| Compound | Space group | System | Method | Remark | Result | measured |
|---|---|---|---|---|---|---|
| WMo3S8 | Cm, #8 | +1.5% uniaxial strain along [001] | PET-OMat-S+D3(BJ) (machine-learned potential) | - | volume 17.7 Å³ per atom | - |
| Cu3Sn | P-3m1 | at 2 GPa | DFT-PBE | - | density of states within about 0.2 eV of the Fermi level 0.337 states/eV per atom | - |
| L10 MnPd | P4/mmm, #123 | - | DFT-PBEsol | not the ground state | density 9.242 g/cm³; mean distance to the nearest neighbour 2.672 Å; lattice constant a 2.936 Å; lattice constant c 3.363 Å; mean distance from the Mn site to its 12 nearest neighbours 2.760 Å | a = 2.877, c = 3.585 Å (diffraction) |
| stannite Cu2CdGeSe4 | I-42m, #121 | -3.6% biaxial strain in the (001) plane, other dimensions held | PET-OMAD-S (machine-learned potential) | - | energy relative to the unstrained cell 28.25 meV/atom; mean in-plane stress, positive in tension -6.071 GPa | - |
| Sn2Si2CGe3 | Amm2, #38 | - | DFT-PBEsol | - | lattice constant a 3.940 Å; lattice constant b 7.746 Å; lattice constant c 11.17 Å; density 5.100 g/cm³; mean distance to the nearest neighbour 2.259 Å | - |
| RhPtAl2 | P4/mmm, #123 | on the lattice of RhNiAl2 | AM05 | - | density of states within about 0.2 eV of the Fermi level 0.510 states/eV per atom; mean Fermi velocity 5.004 10⁵ m/s | - |
| LaScMn2O6 | P-3m1, #164 | - | PW91 | - | largest spin moment on one atom 3.333 μB | - |
| InScS3 | P6_3/mmc, #194 | - | DFT (LDA) | without LO-TO splitting | highest zone-center phonon frequency 426 cm⁻¹ | - |
| Co4NiAl5 | P4/m | - | SevenNet-0 (machine-learned potential) | - | volume 11.7 Å³ per atom | - |
| YSc2N3 | C2/m, #12 | C2/m order with 44% unlike pairs | DFT-HSE06 | doubtful: it includes the strain energy of another functional's geometry | energy relative to the C2/m order with 50% unlike pairs -7.774 meV/atom | - |
| Ti2CoPtSi2 | P21/m | +3.6% uniaxial strain along [100] | DFT-PBE | - | density of states within about 0.4 eV of the Fermi level 0.643 states/eV per atom | - |
| Ba2CaAs2 | Cmc21 | +2.4% biaxial strain in the (001) plane | HSE06@PBE | - | calculated smallest direct gap 1.640 eV | - |
| MoReS4 | P-6m2, #187 | at 4 GPa | PBE+D3(BJ) | - | volume 16.0 Å³ per atom | - |
| SrPbHf2O6 | P4/mmm, #123 | - | DFT-PBE | doubtful | mean electron effective mass 0.82 electron masses | - |
| LiMnS2 | C2/m, #12 | - | DFT-r2SCAN | not the ground state | density of states within about 0.4 eV of the Fermi level 0.279 states/eV per atom; largest spin moment on one atom 3.760 μB | - |
| Ni3Al | P-3m1, #164 | - | DFT-r2SCAN | - | calculated band gap 0.00 eV | Ni3Al (phase not stated): band gap = 0 eV (metallic, no gap) |